AgI<sub>6</sub>NaSn<sub>2</sub> in R3, #146
functional: WC
bulk elastic modulus: 23 GPa

AlCu<sub>2</sub> in C2/m, #12, same cell size and shape as Ag<sub>2</sub>Al
functional: r²SCAN
softest optical mode frequency at q = 0 (negative if unstable): 45.88 cm^-1

CuAlSn2O6 in R3, at 16 GPa
functional: HSEsol
remark: doubtful
calculated band gap: 1.47 eV

CuMg<sub>5</sub> in P-62m, #189
functional: r²SCAN
crystal density: 2.603 g/cc
mean distance to the closest neighbouring atom: 2.951 Å
unit-cell parameter a: 5.308 Å
c-axis lattice parameter: 4.838 Å
⟨d<sub>NN</sub>⟩ (Cu site, 12-fold coordination): 3.004 Å

BaMgPd2 in R-3m
functional: HSE
calculated band gap: 0.00 eV

zincblende SZn in F-43m, #216, ε_[001] = +2%, uniaxial
functional: PET-MAD-S 1.6 (machine-learned potential)
V/N: 19.7 Å³ per atom
lab value: unstrained SZn (F-43m): volume = 20.51 Å³/atom (diffraction)

Ga<sub>5</sub>N<sub>3</sub>P<sub>2</sub> in R3m, #160
functional: AM05
remark: doubtful: it includes the strain energy of another functional's geometry
formation energy from the elements: -0.33 eV atom⁻¹

GaN in R3m, #160, under 2.5 GPa
functional: HSE
calculated direct gap E<sub>g</sub>,dir: 3.175 eV
lab value: GaN (P63mc) at ambient pressure: band gap = 3.36 eV (bulk)

MgGaTlSe2Te2 in C2
functional: PET-MAD-S 1.6 (machine-learned potential)
remark: without LO-TO splitting
ω<sub>max</sub>(Γ): 265 cm^-1

GaSrZn<sub>3</sub> in I4mm, #107
functional: HISS+SOC
calculated band gap: 0.00 eV

FeSi-type CoSi, ε_[110] = -1.2%, uniaxial
functional: GGA-PBEsol
remark: without LO-TO splitting
ω<sub>max</sub>(Γ): 445 cm^-1
lab value: unstrained CoSi (B20 cubic, P213): highest zone-centre phonon = 423.4 cm⁻¹ (single crystal, 40 K, inelastic neutron scattering)

GaMgRu in Pmmm, #47
functional: PET-OMat-S (machine-learned potential)
formation energy from the elements: -0.23 eV atom⁻¹

Mo<sub>2</sub>Si<sub>4</sub>TaV in Pmm2, #25
functional: PET-MAD-S 1.6 (machine-learned potential)
remark: doubtful: it relaxed to a cell whose proportions differ from the given one's by over 8%
formation energy from the elements: -0.21 eV atom⁻¹

CsCl-type FeSi, under biaxial strain of +2% in the (110) plane, other dimensions fixed
functional: GGA-PBEsol
remark: doubtful: the average over energy may be far from the value at the Fermi level itself, and can even change the other way
N(E) within ~0.2 eV of E<sub>F</sub>: 0.363 states/eV per atom

SiV<sub>5</sub> in Cmmm, #65
functional: SOGGA
N(E) within ~0.2 eV of E<sub>F</sub>: 0.951 states/eV per atom

Hf<sub>2</sub>S<sub>4</sub>Se<sub>4</sub>TiZr in C2/m, #12
functional: HSE06+D3(BJ)
electron effective mass: 0.43 mₑ

AlIrLiTa in F-43m, #216, under 12 GPa
functional: GGA-PBEsol
remark: without LO-TO splitting
ω<sub>max</sub>(Γ): 489 cm^-1

B<sub>2</sub>CaO<sub>6</sub>Ti in R-3c, #167
functional: GGA-PBEsol
elastic constant C<sub>13</sub>: 76.99 GPa
elastic constant C<sub>33</sub>: 156.0 GPa
elastic constant C<sub>44</sub>: 27.37 GPa
ν (Hill average): 0.324
aggregate compressional wave velocity V<sub>P</sub>: 7.716 km s⁻¹
transverse elastic wave velocity in the polycrystal: 3.936 km s⁻¹

GeNi in P2<sub>1</sub>3, #198, same cell size and shape as NiSi
functional: r²SCAN
mean distance to the closest neighbouring atom: 2.340 Å
⟨d<sub>NN</sub>⟩ (Ge site, 7-fold coordination): 2.392 Å

AsMnV in P4/nmm, #129
functional: PBEsol+SOC
calculated band gap: 0.00 eV

Fe<sub>5</sub>Pb in P-3m1, #164
functional: GGA-PBEsol
softest optical mode frequency at q = 0 (negative if unstable): 123.9 cm^-1

Nb<sub>2</sub>Pt in P4/nmm, #129
functional: HSEsol
remark: without LO-TO splitting
ω<sub>max</sub>(Γ): 261 cm^-1

Cu3Ti-type Cu<sub>3</sub>Sn, biaxially strained by -3.6% in the (010) plane
functional: HISS
calculated band gap: 0.00 eV
lab value: unstrained Cu3Sn (phase not stated): band gap = 0 eV (a metal, no gap)

O<sub>4</sub>RuW in I4<sub>1</sub>md, #109
functional: GGA-PBEsol
remark: doubtful: the cell and its end members may not have kept one structure
enthalpy of mixing ΔH<sub>mix</sub> from the P42/mnm end members RuO<sub>2</sub> and WO<sub>2</sub>: -132.3 meV per atom

CaP<sub>2</sub>Zn<sub>2</sub> in P-3m1, #164, ε_[11-20] = +4.5%, uniaxial
functional: DD-PBE0
calculated direct gap E<sub>g</sub>,dir: 1.289 eV

HfTa<sub>2</sub>W<sub>3</sub> in Amm2, #38
functional: WC
N(E) within ~0.2 eV of E<sub>F</sub>: 0.897 states/eV per atom

Lu<sub>3</sub>P<sub>2</sub>Se in Immm, #71
functional: PET-OMat-S (machine-learned potential)
softest optical mode frequency at q = 0 (negative if unstable): 77.48 cm^-1

Cs2SnCl2I2 in I4/mmm, +1.6% biaxial strain in the (100) plane
functional: HISS+SOC
softest optical mode frequency at q = 0 (negative if unstable): -113.4 cm^-1

HfSe<sub>4</sub>Te in C2/m, #12
functional: LDA
V/N: 24.8 Å³ per atom

MnPrSi in P4/nmm, #129, same cell size and shape as PrRhSi
functional: HSE
N(E) within ~0.2 eV of E<sub>F</sub>: 0.447 states/eV per atom
spin polarization P close to the Fermi level: -42.63 %
max. atomic spin moment m<sub>s</sub>: 3.536 μ_B
lab value: unstrained MnPrSi (Pmmn): ordered moment = 2.86 μB (for Mn, 2 K, neutron powder diffraction)

η-AuSn<sub>4</sub> in Ccce, #68, ε_[100] = -1.5%, uniaxial
functional: MACE-MPA-0 (machine-learned potential)
V/N: 26.1 Å³ per atom
lab value: unstrained AuSn4 (Aea2): volume = 24.84 Å³/atom (diffraction)

Y3NO3 in R-3m
functional: GGA-PBEsol
elastic constant C<sub>13</sub>: 97.28 GPa
elastic constant C<sub>33</sub>: 230.7 GPa
elastic constant C<sub>44</sub>: 52.34 GPa
ν (Hill average): 0.339
aggregate compressional wave velocity V<sub>P</sub>: 6.445 km s⁻¹
transverse elastic wave velocity in the polycrystal: 3.179 km s⁻¹